DFT results

Sr2AlVO6 (Fm-3m) was studied in HSE06, where its minimum optical phonon frequency ω_min at the Γ point (imaginary modes negative) equals 136.5 cm-1. LaPtAs (I41md) (-1.5% biaxial strain in the (110) plane) was studied in SevenNet-0 (machine-learned potential), where its minimum optical phonon frequency ω_min at the Γ point (imaginary modes negative) equals 42.89 cm-1. In experiments on GaTe (C2/m), the volume is 29.94 Å³/atom (diffraction). rock-salt GaTe (Fm-3m) was studied in OFR2, where its mean atomic volume equals 24.3 A^3/atom. Within HSE06+D3(BJ), GaBNAs (P-6m2) (+1% biaxial strain in the (0001) plane) is found to have a computed band-gap energy of 0.43 eV. Within HSE06, ZnTaVO6 (P1) is found to have a computed direct band gap of 4.169 eV. Within PET-MAD-S 1.6 (machine-learned potential), CGe2Pb2Si3 (C2) is found to have a bulk elastic modulus of 75 GPa. LiLa2CuO2S2 (P-4m2) (+0.8% biaxial strain in the (100) plane) was studied in r2SCAN (remark: without LO-TO splitting), where its highest optical phonon frequency at Γ equals 483 cm-1. Ti2Zn2C (R-3m) was studied in PBEsol, where its mean atomic volume equals 13.7 A^3/atom. Ca3In3S3ICl2 (Cm) was studied in LDA, where its reciprocal of the direction-averaged inverse hole effective mass equals 0.521 m0 and its mixing energy relative to CaInSCl and CaInSI in the R3m structure equals 4.780 meV per atom. Within PBEsol, ordered Mg0.25Zn0.75S (P-4m2) is found to have a minimum optical phonon frequency ω_min at the Γ point (imaginary modes negative) of 64.83 cm-1, a directionally averaged lattice thermal conductivity κL at 300 K of 16.68 W m-1 K-1, an in-plane (⊥ c) lattice thermal conductivity at 300 K of 18.26 W m-1 K-1, a lattice thermal conductivity parallel to c (300 K) of 13.54 W m-1 K-1 and an average κL at 300 K (isotopically pure) of 17.45 W m-1 K-1. Within SevenNet-l3i5 (machine-learned potential), SrCuF4 (I4/mcm) (remark: without LO-TO splitting) is found to have a highest optical phonon frequency at Γ of 469 cm-1. CaZn2In (P4/mmm) was studied in r2SCAN, where its N(E) within ~0.2 eV of EF equals 0.474 states/eV per atom, its direction-averaged Drude plasma frequency equals 7.660 eV, its bare in-plane plasma frequency ωp,ab equals 7.116 eV, its c-axis Drude plasma frequency equals 8.646 eV, its orientationally averaged ρλ figure of merit equals 8.653 10⁻¹⁶ Ω m² and its basal-plane resistivity scaling figure of merit (ρ0λ) equals 9.714 10⁻¹⁶ Ω m². Within B3LYP, Cd3Mg3S2Se4 (P3m1) is found to have a computed direct band gap of 2.462 eV. Within HSE06, SrAl2Si2O8 (P-3) is found to have a minimum optical phonon frequency ω_min at the Γ point (imaginary modes negative) of 106.9 cm-1. Within PET-OMat-S (machine-learned potential), FeCo2Pd (P4mm) is found to have a mean atomic volume of 12.3 A^3/atom. Within PBEsol, Ba2TlSbO6 (I4/m) (at 4 GPa) is found to have a mean atomic volume of 14.4 A^3/atom.